Task: estimate the r²SCAN+SOC result for tetragonal Y2Pd5SiGe (P4mm, #99).
Answer: calculated E_gap 0.00 eV

Task: estimate the hybrid DFT (HSE06) result for a (100)-oriented surface of tetragonal BaAg2BiAs (barium silver bismuth arsenide) (P4/nmm, #129) (7.0 Å slab) (remark: doubtful: it includes the strain energy of another functional's geometry).
Answer: surface energy per unit area 0.58 J/m^2

Q: What does HSE06+D3 give for monoclinic Zr2TiSe6 (zirconium titanium selenide) (C2/m, #12)?
A: The unit-cell edge length a is 14.07 angstrom, the lattice parameter b is 3.700 angstrom, the lattice constant c is 8.963 angstrom, the theoretical density is 5.251 g cm⁻³, the average nearest-neighbour interatomic distance is 2.608 angstrom and the β (conventional cell) is 107.4 °.

Q: What does DFT (PBEsol) give for Ru_Fe in Heusler MnFe2Si (1-in-16 replacement)?
A: The substitution energy E_sub is 0.10 eV.

Task: estimate the optB88-vdW result for neutral H_i in triclinic NbWS4 (niobium tungsten sulfide) (P1, #1) (pure-element reservoirs, 36-atom supercell) (remark: doubtful: it includes the strain energy of another functional's geometry).
Answer: formation enthalpy -0.04 eV

Q: What does HSE06+D3 give for a sheet of BiIn2SbTe6 (Pm) (1 layer)?
A: The VBM depth below vacuum is 5.40 eV.

Q: What does rev-vdW-DF2 give for monoclinic Bi2As2Se4TeS (P2/m, #10)?
A: The theoretical density is 6.523 g cm⁻³, the average nearest-neighbour interatomic distance is 2.692 angstrom, the unit-cell edge length a is 6.961 angstrom, the lattice parameter b is 3.999 angstrom, the lattice constant c is 19.26 angstrom and the β (conventional cell) is 97.83 °.

Q: What does DFT (r2SCAN) give for Sn_Bi in cubic Gd-Au-Bi compound Gd3Au3Bi4 (I-43d, #220) (1-in-16 replacement)?
A: The maximum site-projected spin moment is 7.094 Bohr magnetons.

Task: estimate the r²SCAN+SOC result for a 2D form of monoclinic TaWS3Se (Cm, #8) (2L) (remark: doubtful).
Answer: work function Φ 5.96 eV

Task: estimate the r²SCAN+D3(BJ) result for neutral Va_Se (site 1 of 3) in trigonal ordered HfS1.25Se0.75 (P3m1, #156) (36-atom supercell) (remark: doubtful: the moment doesn't fit the electron count, so bands are partly filled on this k-mesh).
Answer: total spin moment m_s of the cell 1.865 Bohr magnetons and maximum site-projected spin moment 0.269 Bohr magnetons

Task: estimate the PET-OMat-S (machine-learned potential) result for orthorhombic Ta-V-Ni compound Ta3V2Ni (Cmmm, #65).
Answer: bulk elastic modulus 187 GPa

Q: What does hybrid DFT (HSE06) give for the monoclinic Y4N2S2Se(010) surface (C2/m, #12) (5.7 Å slab)?
A: The VBM depth below vacuum is 4.56 eV.

Task: estimate the DFT (r2SCAN) result for a (11-20)-oriented surface of hexagonal La2NiCuGe2 (lanthanum nickel copper germanide) (P-6m2, #187) (4.2 Å slab).
Answer: work function Φ 3.69 eV

Q: What does GAM give for Mo substituting for Ti in Ba2TiFeO6 (Fm-3m) (1 in 4)?
A: The electronic density of states near the Fermi level (within about 0.4 eV) is 0.196 states/eV per atom, the spin polarization near E_F is 49.34 %, the total spin moment m_s of the cell is 18 Bohr magnetons and the maximum site-projected spin moment is 3.785 Bohr magnetons.

Task: estimate the BEEF-vdW result for cubic La-Ag compound LaAg5 (F-43m, #216).
Answer: electronic density of states near the Fermi level (within about 0.4 eV) 0.526 states/eV per atom

Task: estimate the BEEF-vdW result for the hexagonal Yb-Ni-Al compound YbNiAl(10-10) surface (P-62m, #189) (5.7 Å slab) (remark: doubtful: it includes the strain energy of another functional's geometry).
Answer: surface energy per unit area 1.10 J/m^2

Q: What does vdW-DF-C09 give for trigonal Mn-Co-Fe compound MnCo2Fe3 (P-3m1, #164)?
A: The net magnetic moment μ is 2.02 μB/atom.

Q: What does hybrid DFT (HSE06) give for a (001)-oriented surface of tetragonal YScN2 (yttrium scandium nitride) (I4_1/amd, #141) (7.0 Å slab)?
A: The average nearest-neighbour interatomic distance is 2.223 angstrom, the geometric slab thickness excluding atomic radii is 4.815 angstrom and the shortest nearest-neighbor distance is 2.098 angstrom.

Q: What does SOGGA give for orthorhombic Mg-Ni compound MgNi5 (Cmmm, #65)?
A: The electronic density of states near the Fermi level (within about 0.2 eV) is 1.323 states/eV per atom, the spin polarization near E_F is -63.50 % and the maximum site-projected spin moment is 0.435 Bohr magnetons.

Q: What does BLYP give for neutral O_i in tetragonal Pd-Cu compound Pd5Cu4 (I4/mmm, #139) (Cu-rich case, periodic cell with 27 atoms) (remark: doubtful: it includes the strain energy of another functional's geometry)?
A: The formation enthalpy is 0.78 eV.

Task: estimate the r²SCAN+D3(BJ) result for neutral Mg_Ca in tetragonal Ca2MgZn4Ge3 (calcium magnesium zinc germanide) (P-4m2, #115) (30-atom supercell).
Answer: electronic density of states near the Fermi level (within about 0.4 eV) 0.197 states/eV per atom

Q: What does MACE-MPA-0 (machine-learned potential) give for a neutral Sb-on-Co antisite in RhCo3Sb12 (R-3) (32-atom cell, from the pure elements)?
A: The formation enthalpy is 3.10 eV.

Task: estimate the mBJ result for triclinic CuSiF6 (P-1, #2) (remark: doubtful).
Answer: calculated largest gap near E_F 3.828 eV

Q: What does hybrid DFT (HSE06) give for cubic Ta (Im-3m, #229)?
A: The bulk elastic modulus is 203 GPa.
In experiments on Ta (Im-3m), the bulk modulus is 200 GPa.